Calculations on NbVP (space group P-62m) with HSE yield a theoretical electronic band gap of 0.00 eV.
Calculations on Sc2C (space group P-3m1) (under biaxial strain of +1% in the (0001) plane) with MS-PBEl yield a cell volume per atom of 18.8 A^3/atom.
With HSE, we obtain for YMoO3 (space group Pnma) (remark: not the ground state) a cell volume per atom of 12.2 A^3/atom.
With GGA-PBEsol, we obtain for TiPtNi2 (space group P4/mmm) a bulk modulus K of 233 GPa.
Calculations on AlSn3Cu2 (space group Fmm2) (-3.6% uniaxial strain along [010], other dimensions held) with GGA-PBEsol (remark: without LO-TO splitting) yield a highest-frequency Γ mode without LO–TO splitting of 215 cm-1.
With r²SCAN, we obtain for BaPdCdGa (space group R3m) (uniaxial strain ε = +2% along [0001]) a lattice constant a of 4.526 Å, a lattice parameter c of 18.08 Å, a ρ of 6.614 g/cm3, a ⟨d_NN⟩ of 2.885 Å, a shortest Cd–neighbor distance in the first coordination shell of 2.824 Å and a longest Cd–X distance (X = first-shell neighbor) of 2.825 Å.
Calculations on BaPbF2Br2 (space group P4mm) with GGA-PBEsol yield an E_f of -2.47 eV per atom.
Measurements on MnSb2 (Pnnm) find an ordered moment of 2.7 μB (for Mn, 4 K, powder neutron diffraction). Calculations on MnSb2 (space group I4/mcm) with rev-vdW-DF2 yield a density of electronic states g(E) within roughly 0.4 eV on either side of the Fermi level of 0.641 states/eV per atom, a spin polarisation near the Fermi level of -6.96 % and a maximum site-projected spin moment of 2.865 Bohr magnetons.
Calculations on MgHg2Te3 (space group Imm2) (at 4 GPa) with r²SCAN yield a cell volume per atom of 32.1 A^3/atom.
With rVV10, we obtain for TiMo3S5Te3 (space group P3m1) (remark: without LO-TO splitting) a highest-frequency Γ mode without LO–TO splitting of 410 cm-1.
Calculations on TiSi4C5 (space group P3m1) with PET-MAD-S 1.6 (machine-learned potential) yield a lowest zone-center optical phonon frequency (negative if imaginary) of 117.4 cm-1, an orientation-averaged phonon thermal conductivity at room temperature of 160.5 W/m-K, a κ_L (⊥ c, 300 K) of 206.7 W/m-K, a phonon thermal conductivity along the c-axis at room temperature of 68.10 W/m-K and an isotopically pure lattice thermal conductivity κ_pure at room temperature, averaged over x, y and z of 180.6 W/m-K.
Calculations on Ni5CuAl4 (space group P4/mmm) with PET-OMat-S (machine-learned potential) yield an elastic tensor component C44 of 116.6 GPa and a polycrystalline Poisson's ratio ν (Hill average) of 0.343.
Calculations on Cs2AgPBr6 (space group Fm-3m) with HSEsol yield a theoretical minimum vertical band gap of 2.253 eV.
With DFT-LDA, we obtain for CSi5 (space group Imm2) (remark: doubtful: it includes the strain energy of another functional's geometry) an E_f of 0.12 eV per atom.
Calculations on SnMo3S5Te3 (space group P3m1) with r²SCAN+D3(BJ) (remark: without LO-TO splitting) yield a highest-frequency Γ mode without LO–TO splitting of 436 cm-1.
With r²SCAN, we obtain for InGa2AlP4 (space group Amm2) a cell volume per atom of 21.6 A^3/atom.
With DFT-LDA, we obtain for CaNiCu2 (space group R3m) a cell volume per atom of 16.4 A^3/atom.
Calculations on BeAg2SnTe3Se (space group P1) with r²SCAN yield a direction-averaged hole mass m_h (harmonic mean) of 0.238 m0, a highest zone-center phonon frequency of the computed cell of 452.5 cm-1 and a BeAg2SnSe4–BeAg2SnTe4 mixing energy (I-4 endmembers as reference) of 7.373 meV per atom.
Experimentally, unstrained ZrSi2 (Cmcm) has a volume of 16.79 Å³/atom (diffraction). With PET-OMat-S (machine-learned potential), we obtain for C49 ZrSi2 (uniaxial strain ε = -3% along [100]) a cell volume per atom of 16.7 A^3/atom.
Calculations on CuSiO3 (space group Pmma) with r²SCAN+D3(BJ) (remark: not the ground state; without LO-TO splitting) yield a highest-frequency Γ mode without LO–TO splitting of 1093 cm-1.
Calculations on MnFeB2 (space group Amm2) (under biaxial strain of +3% in the (001) plane) with r²SCAN (remark: without LO-TO splitting) yield a highest-frequency Γ mode without LO–TO splitting of 727 cm-1.
Calculations on Hf2SnSb3 (space group P-4m2) (under biaxial strain of +2.25% in the (100) plane) with TPSS yield a density of electronic states g(E) within roughly 0.2 eV on either side of the Fermi level of 0.386 states/eV per atom.
Experimentally, MgTe (F-43m) has a band gap of 3.67 eV (2 K). With MN12-SX, we obtain for rock-salt MgTe a theoretical electronic band gap of 1.69 eV.
With TASK, we obtain for AgGaSe2O8 (space group C2/m) (remark: doubtful) a direction-averaged hole mass m_h (harmonic mean) of 4.664 m0.